DFT results

PBE+D3(BJ) run on Sn₄S₇Se (Cm), +1.5% isotropic strain within the (100) plane finished: lattice constant a = 13.20 Å, lattice constant b = 3.746 Å, lattice constant c = 12.96 Å, density = 4.627 g/cm³, mean distance to the nearest neighbour = 2.605 Å, shortest distance from Se to its first shell of neighbours = 2.708 Å
GGA-PBE run on SrNi₂As₂ (I4/mmm), (001) in-plane biaxial strain of +3%, no out-of-plane cell relaxation (remark: without LO-TO splitting) finished: highest zone-center phonon frequency = 202 cm-1
PET-OMAD-S (machine-learned potential) run on TiTaGeSi₃ (C2), -1.2% isotropic strain within the (100) plane finished: volume = 14.2 Å³/atom
GGA-PBE run on Li₃Fe₃NbO₈ (R3̄m) finished: volume = 10.4 Å³/atom
r2SCAN+rVV10 run on TaSn₃Se₈, freestanding sheet (remark: doubtful) finished: density of states within about 0.2 eV of the Fermi level = 0.234 states/eV per atom
PET-MAD-S 1.6 (machine-learned potential) run on cubic zirconium nitride, +2.4% isotropic strain within the (001) plane finished: lowest optical phonon at the zone centre (negative if imaginary) = 414.0 cm⁻¹
GGA-PBE run on cubic perovskite LAO, uniaxial ε_[110] = +2%, ε_⊥ = 0 finished: mean distance to the nearest neighbour = 2.072 Å, shortest distance from La to its first shell of neighbours = 2.696 Å, longest distance from La to its first shell of neighbours = 2.750 Å
GGA-PBEsol run on rock-salt hafnium nitride, -2.4% isotropic strain within the (001) plane finished: density of states within about 0.2 eV of the Fermi level = 0.286 states/eV per atom, mean Fermi velocity = 11.23 10⁵ m/s, energy relative to the unstrained cell = 32.45 meV/atom, mean in-plane stress, positive in tension = -20.35 GPa
PW91 run on Ti₃Co₃GeSi₂ (P6̄2m), at p = 12 GPa finished: density of states within about 0.2 eV of the Fermi level = 0.697 states/eV per atom
GGA-PBE run on Hf₂ZrTi₂N₅ (R3̄m) finished: volume = 11.0 Å³/atom
Stillinger-Weber (force field) run on Hg₃SSeTe (P3m1), (0001) in-plane biaxial strain of +1.6%, no out-of-plane cell relaxation finished: energy relative to the unstrained cell = 5.154 meV/atom, mean in-plane stress, positive in tension = 1.754 GPa
GGA-PBE run on niobium arsenide (NbAs) (I4₁md) (remark: without LO-TO splitting) finished: highest zone-center phonon frequency = 258 cm-1; vs experiment: highest zone-centre phonon = 268 cm⁻¹ (at room temperature, by Raman spectroscopy, on a single crystal)
SCAN run on InBSb₂ (P3m1) (remark: doubtful: it includes the strain energy of another functional's geometry) finished: formation energy = 0.41 eV/atom
GGA-PBE run on kappa-Co₃AlC (Pm3̄m) finished: bulk modulus = 234 GPa
optB88-vdW run on bismuth monoiodide (BiI) (Fm3̄m) (remark: doubtful: it includes the strain energy of another functional's geometry) finished: energy relative to the C2/m structure = 535.2 meV/atom
HSE03 run on cuprous chromite (CuCrO₂) (C2/m) finished: computed band gap = 2.93 eV; vs experiment: CuCrO2 (R-3m): band gap = 3.2 eV
GGA-PBE run on cobalt(II) telluride (CoTe) (P6₃/mmc) (remark: doubtful) finished: formation energy = 0.03 eV/atom; vs experiment: formation enthalpy = -38 kJ/mol (298 K)
PET-OMAD-S (machine-learned potential) run on Ga₅AlP₆ (Cm), [001]–[010] shear strain: +1.5% finished: energy relative to the unstrained cell = 0.724 meV/atom, shear stress = 0.744 GPa
GGA-PBE run on Zr₁₀SiAsSb₆ (P3̄1m), uniaxial ε_[0001] = +2%, ε_⊥ = 0 finished: computed band gap = 0.00 eV
DFT-LDA run on V2WMoS8 (Pmm2) (remark: doubtful: it includes the strain energy of another functional's geometry) finished: formation energy = -1.06 eV/atom
GGA-PBEsol run on PtCo₂Ni (P3m1) finished: computed band gap = 0.00 eV
HSE run on antiperovskite Ni₂Fe₂N (P4/mmm) finished: computed band gap = 0.00 eV
GGA-PBEsol run on MnAg (Pm3̄m) (remark: not the ground state) finished: density of states within about 0.2 eV of the Fermi level = 0.646 states/eV per atom, mean Fermi velocity = 5.479 10⁵ m/s, spin polarisation near the Fermi level = -49.23 %, largest spin moment on one atom = 3.856 μB
SevenNet-l3i5 (machine-learned potential) run on Sr₂HfPbO₆ (P4/mmm) finished: shear modulus (Hill average) = 72.91 GPa, Young's modulus (Hill average) = 184.7 GPa, elastic constant C11 = 268.8 GPa, elastic constant C12 = 68.19 GPa, elastic constant C13 = 63.91 GPa, elastic constant C33 = 257.9 GPa